lead fluoride (PbF₂) (space group No. 225) by BLYP (remark: of the electrons alone, at long wavelengths) => refractive index 1.79, birefringence 0.000; vs lab value: refractive index = 1.818 (cubic, single crystal, at 400 nm)
chalcopyrite lithium indium telluride by PBE0 => a-axis lattice constant 6.473 angstrom, unit cell dimension c 12.639 angstrom; vs lab value: a = 6.419, c = 12.486 Å (tetragonal)
orthorhombic europium(III) fluoride by vdW-DF2 => a-axis lattice constant 6.780 angstrom, length of lattice vector b 7.198 angstrom, unit cell dimension c 4.502 angstrom; vs lab value: a = 6.623, b = 7.018, c = 4.396 Å (293 K, X-ray diffraction, on the paper's own axes)
trirutile cobalt tantalate by r²SCAN0 => computed bandgap 5.08 eV; vs lab value: optical gap = 3.22 eV (taking the gap as direct, at an unstated temperature, by diffuse reflectance, on a powder)
perovskite potassium magnesium fluoride (space group No. 221) by vdW-DF-cx => bulk modulus K 67 GPa; vs lab value: bulk modulus = 71.2 GPa (cubic perovskite, high-pressure synchrotron powder x-ray diffraction)
Ta₄AlC₃ MAX phase by rev-vdW-DF2 => mean atomic volume 12.7 A^3/atom; vs lab value: volume = 12.64 Å³/atom (293 K, diffraction)
CsBa2SnS4Cl (space group P21/c) by HSE06+D3 => a-axis lattice constant 9.884 angstrom, length of lattice vector b 8.741 angstrom, unit cell dimension c 12.367 angstrom, lattice parameter β 90.74 deg
sodium metaborate (NaBO₂) (space group No. 167) by HSEsol => E_form -2.38 eV atom⁻¹; vs lab value: formation enthalpy = -977 kJ/mol, or -2.531 eV/atom (298 K)